| formula | symmetry | case | method | result | lab value |
|---|---|---|---|---|---|
| Ba2Rh3In | Cm | - | r²SCAN | net moment 0.00 μB/atom | - |
| Ti–GaP(110) junction with 1 ML of MgS inserted at the interface | - | - | LDA | electron barrier 1.58 eV; log10 of the density of mid-gap states 13.59 per eV and cm²; work of separation 1.66 J/m²; pinning slope S 0.33 | - |
| MgWO3 | P-1 | - | r²SCAN | energy of formation -2.40 eV/atom | - |
| antiperovskite Ni3InN | - | - | r2SCAN+rVV10 | net moment 0.00 μB/atom | - |
| Tl8Si3Te3Se7 | P1 | - | r2SCAN+rVV10 | calculated band gap 1.49 eV | - |
| Ba4AuGaSn2 | Amm2 | (0 0 1) surface plane | r2SCAN+rVV10 | surface energy 0.38 J/m2 | - |
| Li3Mg2SbTe2 | I-4m2 | - | HSE | calculated least direct gap 2.76 eV | - |
| Ba2In2O5 | Ima2 | - | r2SCANh | energy of formation -2.32 eV/atom | - |
| La3Tl5 | Cmcm | - | GGA-PBE | energy of formation -0.42 eV/atom | - |
| YCu2 | Imma | - | r2SCAN+rVV10 | volume 17.4 Å³/atom | volume 18.07 Å³/atom (diffraction) |
| CsCl-type TlBr | Pm-3m | - | r2SCAN+rVV10 | density 7.68 g/cm³; energy above competing phases -204 meV/atom; cohesive energy 2.87 eV/atom | density 7.56 g/cm³ (cubic, 298 K), cohesive energy 2.4 eV per atom |
| TlScSe2 | P6_3/mmc | - | HSE06+D3 | calculated band gap 0.99 eV | - |
| δ3-MoN | - | - | r²SCAN | calculated band gap 0.00 eV | band gap 0 eV (a metal, no gap) |
| Al on 2-plane AlP on Si(110) | - | - | LDA | electron barrier 1.18 eV; log10 of the density of mid-gap states 13.42 per eV and cm²; work of separation 2.09 J/m² | - |
| NpOsB4 | Cmmm | - | the Hubbard-I limit (on PBEsol, with multiplets scaled as the lanthanides' are) | f ion's valence in the Hubbard-I limit 3; energy to bring an electron from the filled bands into the f shell, in the Hubbard-I limit 4.1 eV | - |
| Ca3PtC | Pm-3m | - | the learned potential PET-MAD, at its own relaxed structure and not DFT's | volume in a learned potential, at its own relaxed structure 23.02 Å³ per atom; formation energy in a learned potential, at its own relaxed structures -0.117 eV per atom; energy above rivals in a learned potential, at its own relaxed structures 483 meV per atom | - |